First-principles data

Crystal; Symmetry; System; observed; Functional; Result
NbAg; Pmma; in the unit cell of MoAg; -; rSCAN; "density of states N(E) averaged over approximately EF ± 0.2 eV 0.538 states/eV per atom; average vF 5.059 10⁵ m/s"
YScFe₄; F4̄3m; -1.5% equibiaxial strain in (001), other strain components zero; -; PBEsol; "density of states N(E) averaged over approximately EF ± 0.2 eV 0.767 states/eV per atom; spin polarization P close to the Fermi level 8.55 %; highest spin magnetic moment among all atomic sites 1.551 μB; strain energy 6.047 meV/atom; average in-plane normal stress (+ tensile, − compressive) -4.871 GPa"
LiCrRu₂; Fm3̄m; +0.5% biaxial strain parallel to (001); -; WC; "density of states N(E) averaged over approximately EF ± 0.2 eV 0.821 states/eV per atom; average vF 3.446 10⁵ m/s"
TaIrCo₂; P4/mmm; -; -; LDA; "density of states N(E) averaged over approximately EF ± 0.2 eV 0.876 states/eV per atom; average vF 2.943 10⁵ m/s"
Mo₂Pt₃Pd; Pmm2; +2% biaxial strain parallel to (001); -; PBEsol; "density of states N(E) averaged over approximately EF ± 0.2 eV 0.639 states/eV per atom; strain energy 20.19 meV/atom; average in-plane normal stress (+ tensile, − compressive) 10.80 GPa"
Ir; -; -; shear modulus 209 GPa (fcc), Young's modulus 517 GPa (polycrystal, annealed), C11 580 GPa (fcc, 298 K), C12 242 GPa (single crystal, 300 K); rSCAN; "density of states N(E) averaged over approximately EF ± 0.2 eV 0.891 states/eV per atom; average vF 8.136 10⁵ m/s; GH 235.0 GPa; Young's modulus (Voigt–Reuss–Hill average) 583.5 GPa; c11 626.2 GPa; c12 251.2 GPa"
CoPt₂NiSi₂; R3m; under 5 GPa pressure; -; r²SCAN; density of states N(E) averaged over approximately EF ± 0.2 eV 0.303 states/eV per atom
WSnSe₄; P3m1; in the unit cell of WSnS₄; -; rVV10; density of states N(E) averaged over approximately EF ± 0.2 eV 0.265 states/eV per atom